trigonal Hf1 S1 Te1 (space group P3m1, #156) by PBEsol → calculated band gap 0.00 eV
monoclinic Bi2 S5 Sb6 Se1 Te6 (space group Pm, #6) by PBE+D3(BJ) → mean distance from Se to its 3 nearest neighbours 2.857 Å, mean distance from S to its 3 nearest neighbours 2.784 Å
WC-type MoN (space group P-6m2), (11-20) surface, 7.1 Å film by LDA → density of states within about 0.2 eV of the Fermi level 0.656 states/eV per atom
tetragonal diiron arsenide, (100) face, d_slab = 9.2 Å by LDA (remark: doubtful: it includes the strain energy of another functional's geometry) → surface energy 2.05 J/m²
B2 RuTi (space group Pm-3m, #221), (110) face, d_slab = 8.6 Å by PBEsol → work function 4.64 eV
FeB-type hafnium monosilicide by optB88-vdW → volume 17.2 Å³ per atom [experiment: volume 16.97 Å³/atom (diffraction)]
monoclinic CoPdPtNi intermetallic (space group Pm, #6) by EAM (force field) → volume 12.9 Å³ per atom
NaCl-type indium(II) telluride, (001) face, d_slab = 12.3 Å by PBEsol → work function 4.36 eV
IrO2 (space group Pa-3), (110) surface, 3.4 Å film by r²SCAN+D3(BJ)-ATM (remark: doubtful: the gap is so narrow that the bands may be crossed or inverted) → calculated band gap 0.03 eV [experiment: bulk IrO2 (rutile, P42/mnm): band gap 0 eV (metallic, no gap)]
cubic YNbMo4 intermetallic (space group F-43m, #216), neutral yttrium-on-niobium antisite defect (Y_Nb), 24-atom supercell, elemental reference states by PBEsol → formation energy 0.29 eV
MoCrO5S (space group Pm), sheet, 1 layer by HSEsol (remark: doubtful) → calculated band gap 2.39 eV
hexagonal SrAg5 intermetallic (space group P6/mmm, #191) by PBE → density of states within about 0.4 eV of the Fermi level 0.397 states/eV per atom
WS2 (tungsten disulphide), bromine incorporated on the sulfur sublattice (Br_S) in a sheet, 1 out of 24 by PBEsol (remark: doubtful) → work function 3.97 eV
monoclinic As1 B3 Ga1 N3 (space group Cm, #8), 2D sheet, number of layers: 2 by PBE+D3(BJ) → cleavage energy 0.46 J/m²
trigonal barium cadmium antimonide BaCd2Sb2 (space group P-3m1, #164) by PBE (remark: doubtful) → density of states within about 0.2 eV of the Fermi level 0.043 states/eV per atom
Te8S (space group C2), (100) surface, 11.0 Å film by PBEsol → mean distance to the nearest neighbour 2.720 Å, distance between the film's outermost nuclei 9.398 Å, shortest distance between two atoms 2.417 Å
orthorhombic mercury lithium telluride HgLiTe (space group Pnma, #62), (100) face, d_slab = 7.8 Å by PET-OMAD-S (machine-learned potential) (remark: doubtful: the cells may differ in a second way, such as a distortion that only some of them made, so their differences needn't come from the stated change) → surface energy 0.37 J/m²
hexagonal VN (vanadium mononitride) (space group P63/mmc, #194), oxygen incorporated on the nitrogen sublattice (O_N), 12.5% O-doped by r2SCAN → lattice constant a 2.754 Å, lattice constant c 5.196 Å, mean distance from the doped site to its 6 nearest neighbours 2.083 Å, change in volume per atom 0.461 %
tetragonal C2 Mo1 Si1 (space group P-4m2, #115), antimony incorporated on the molybdenum sublattice (Sb_Mo), 1 out of 8 by r2SCAN → density of states within about 0.4 eV of the Fermi level 0.573 states/eV per atom
rhombohedral Cd2 Ge1 O6 Sn1 (space group R3, #146), neutral tin-on-germanium antisite defect (Sn_Ge), 40-atom supercell, elemental reference states by PET-OMat-S+D3(BJ) (machine-learned potential) → formation energy 0.03 eV
hexagonal tungsten molybdenum telluride WMoTe4 (space group P-6m2, #187), bismuth incorporated on the tellurium sublattice (Bi_Te) (next to 3 Mo), 25% Bi-doped by rev-vdW-DF2 → lattice constant a 3.471 Å, lattice constant c 14.65 Å, mean distance from the doped site to its 3 nearest neighbours 2.961 Å, change in volume per atom 0.305 %
orthorhombic Ge1 In2 Sc2 Se8 Sn1 (space group C222, #21) by PBEsol → density of states within about 0.4 eV of the Fermi level 0.240 states/eV per atom, energy of mixing from GeScInSe4 and SnScInSe4 in the I-4m2 structure -1.842 meV/atom
Cs2GeF6 (space group Fm-3m), (110) surface, 6.5 Å film by MS2 → ionization potential 8.16 eV
t-elemental selenium by PBE+D3(BJ) → lattice constant a 4.040 Å, lattice constant c 5.135 Å, density 5.420 g/cm³, mean distance to the nearest neighbour 2.445 Å, mean distance from Se to its 2 nearest neighbours 2.445 Å [experiment: a = 4.35, c = 4.95 Å (hexagonal, X-ray diffraction), density 4.8 g/cm³ (hexagonal, 300 K)]